{"formula": "InNi2ZrCd", "sg": "Cmmm", "case": "+0.5% [001] uniaxial strain", "xc": "GGA-PBEsol", "atomic volume [Å³ per atom]": 16.6}
{"formula": "MgScCH", "sg": "P4/mmm", "xc": "GGA-PBE", "atomic volume [Å³ per atom]": 11.7}
{"formula": "sederholmite (nickel monoselenide)", "case": "at 5 GPa", "xc": "r²SCAN", "atomic volume [Å³ per atom]": 14.6, "lab value": "NiSe (P63/mmc) at ambient pressure: volume 15.55 Å³/atom (diffraction)"}
{"formula": "tungstenite (tungsten(IV) sulfide)", "sg": "P6_3/mmc", "case": "-0.75% [11-20] uniaxial strain", "xc": "rVV10", "atomic volume [Å³ per atom]": 18.5, "lab value": "unstrained WS2 (P63/mmc): volume 17.68 Å³/atom (diffraction)"}
{"formula": "Hg2STe", "sg": "P3m1", "case": "under biaxial strain of -0.5% in the (0001) plane", "xc": "WC", "atomic volume [Å³ per atom]": 29.8}
{"formula": "Cd4Te3Se", "sg": "P-43m", "xc": "revPBE+D3(BJ)", "atomic volume [Å³ per atom]": 32.8}
{"formula": "Ti2ZrSr3O9", "sg": "P4/mmm", "xc": "r²SCAN", "atomic volume [Å³ per atom]": 12.8}
{"formula": "GaY5N6", "sg": "P-6m2", "xc": "LDA", "atomic volume [Å³ per atom]": 15.5}
{"formula": "Nb3Ta3C4", "sg": "P3m1", "xc": "MACE-MPA-0 (machine-learned potential)", "atomic volume [Å³ per atom]": 12.9}
{"formula": "Li2MnF4", "sg": "Cmmm", "case": "+2% biaxial strain in the (001) plane", "xc": "GGA-PBEsol", "atomic volume [Å³ per atom]": 11.4}
{"formula": "Ga3InPAs3", "sg": "Pm", "xc": "MACE-MPA-0+D3(BJ) (machine-learned potential)", "atomic volume [Å³ per atom]": 23.6}
{"formula": "zinc monoxide", "sg": "F-43m", "xc": "PBE+D3", "atomic volume [Å³ per atom]": 12.3, "lab value": "ZnO (P63mc): volume 11.90 Å³/atom (293 K, diffraction)"}
{"formula": "OsBe2", "sg": "P6_3/mmc", "xc": "PET-OMat-S (machine-learned potential)", "atomic volume [Å³ per atom]": 9.7}
{"formula": "1T-PtS2", "sg": "P-3m1", "xc": "rVV10", "atomic volume [Å³ per atom]": 19.1, "lab value": "volume 18.26 Å³/atom (diffraction)"}
{"formula": "dirhodium trioxide", "sg": "R-3c", "case": "at 1.5 GPa", "xc": "GGA-PBE", "atomic volume [Å³ per atom]": 10.8}
{"formula": "Pb2CdMgO4", "sg": "Pm", "xc": "MACE-MPA-0 (machine-learned potential)", "atomic volume [Å³ per atom]": 19.8}
{"formula": "Ga3Sr", "sg": "Pm-3m", "xc": "MACE-MPA-0 (machine-learned potential)", "atomic volume [Å³ per atom]": 23.5}
{"formula": "Sn2SiGeO8", "sg": "Pmmm", "case": "under biaxial strain of +0.5% in the (001) plane", "xc": "AM05", "atomic volume [Å³ per atom]": 10.9}
{"formula": "Sn3MgO4", "sg": "Cm", "case": "at 5 GPa", "xc": "revPBE", "atomic volume [Å³ per atom]": 16.6}
{"formula": "zinc-blende cadmium(II) selenide", "case": "at 6 GPa", "xc": "r²SCAN", "atomic volume [Å³ per atom]": 26.4, "lab value": "CdSe (P63mc) at ambient pressure: volume 28.05 Å³/atom (diffraction)"}
{"formula": "Cu3YLa2O6", "sg": "C2/m", "xc": "PBE+U", "atomic volume [Å³ per atom]": 17.6}
{"formula": "B20 nickel monosilicide", "sg": "P2_13", "xc": "PET-MAD-S 1.6 (machine-learned potential)", "atomic volume [Å³ per atom]": 11.2, "lab value": "NiSi (Pnma): volume 12.10 Å³/atom (diffraction)"}
{"formula": "titanium(IV) oxide-II", "case": "under biaxial strain of -3% in the (010) plane", "xc": "PET-MAD-S 1.6 (machine-learned potential)", "atomic volume [Å³ per atom]": 9.9, "lab value": "unstrained TiO2 (P42/mnm): volume 10.41 Å³/atom (diffraction)"}
{"formula": "elemental tantalum", "sg": "I4/mmm", "xc": "r2SCAN+rVV10", "atomic volume [Å³ per atom]": 18.3, "lab value": "Ta (P-421m): volume 18.44 Å³/atom (295 K, diffraction)"}